Computed values

## BaGaGeH (P3m1, trigonal)
GGA-PBE results
E$_f$: -0.49 eV atom⁻¹

## Bi2Sb2Se3Te3 (Cm)
PBE+D3(BJ) results
E$_f$: -0.23 eV atom⁻¹

## In$_3$PSb$_2$ (I$\bar{4}$m2, tetragonal)
GGA-PBE results
E$_f$: -0.12 eV atom⁻¹

## iron orthotantalate (FeTaO$_4$) (F222, orthorhombic)
GGA-PBE results
E$_f$: -2.17 eV atom⁻¹

## CdZn3S3Se (P3m1)
PBE+D3(BJ) results
remark: doubtful: it includes the strain energy of another functional's geometry
E$_f$: -0.75 eV atom⁻¹

## In$_2$GaP$_3$ (C222$_1$, orthorhombic)
GGA-PBE results
E$_f$: -0.28 eV atom⁻¹

## PbGeP2 (I-42d)
DFT-LDA results
remark: doubtful: it includes the strain energy of another functional's geometry
E$_f$: 0.12 eV atom⁻¹

## GaAlNP (Pmm2)
GGA-PBEsol results
E$_f$: -0.50 eV atom⁻¹

## Ni$_9$Sn$_2$Sb (I4/mmm, tetragonal)
SevenNet-l3i5 (machine-learned potential) results
E$_f$: -0.19 eV atom⁻¹

## Ni$_2$AlFe (P4/mmm, tetragonal)
r2SCAN meta-GGA results
remark: doubtful: it includes the strain energy of another functional's geometry
E$_f$: -0.33 eV atom⁻¹

## Fe3CoPt2 (P3m1)
MS2 results
remark: doubtful: it includes the strain energy of another functional's geometry
E$_f$: 0.03 eV atom⁻¹

## In$_3$NAs$_2$ (Imm2, orthorhombic)
GGA-PBE results
E$_f$: -0.03 eV atom⁻¹

## Zr$_3$Ni$_2$Si$_3$ (Cmcm, orthorhombic)
GGA-PBE results
E$_f$: -0.93 eV atom⁻¹

## TiSi$_4$C$_5$ (R3m, rhombohedral)
WC results
remark: doubtful: it includes the strain energy of another functional's geometry
E$_f$: -0.20 eV atom⁻¹

## CdZnTe$_2$ (P$\bar{4}$m2, tetragonal)
PET-MAD-S 1.6+D3(BJ) (machine-learned potential) results
E$_f$: -0.55 eV atom⁻¹

## Cd$_5$S$_4$Se (R3m, rhombohedral)
MACE-MPA-0 (machine-learned potential) results
E$_f$: -0.64 eV atom⁻¹

## La$_2$TiVS$_6$ (Fm$\bar{3}$m, cubic)
GGA-PBEsol results
E$_f$: -1.55 eV atom⁻¹

## lithium zinc nitride (LiZnN) (P$\bar{4}$3m, cubic)
DFT-LDA results
remark: doubtful: it includes the strain energy of another functional's geometry
E$_f$: -0.55 eV atom⁻¹
expt.: LiZnN (F-43m): formation enthalpy -137 kJ/mol, or -0.475 eV/atom (powder, high-temperature oxide melt drop solution calorimetry)

## elpasolite Rb$_2$NaNiF$_6$
PBE+U results
E$_f$: -2.67 eV atom⁻¹

## PtReTe$_4$ (P2/m, monoclinic)
optB88-vdW results
E$_f$: 0.08 eV atom⁻¹

## SnMgO2 (P4mm)
vdW-DF-cx results
E$_f$: -1.86 eV atom⁻¹

## WMoN$_2$ (Cc, monoclinic)
SevenNet-0 (machine-learned potential) results
E$_f$: -0.38 eV atom⁻¹

## PbBiO$_3$ (Pm$\bar{3}$m, cubic)
r2SCAN meta-GGA results
remark: doubtful: it includes the strain energy of another functional's geometry
E$_f$: -1.04 eV atom⁻¹

## AgZr$_2$ (Fd$\bar{3}$m, cubic)
GGA-PBE results
E$_f$: 0.04 eV atom⁻¹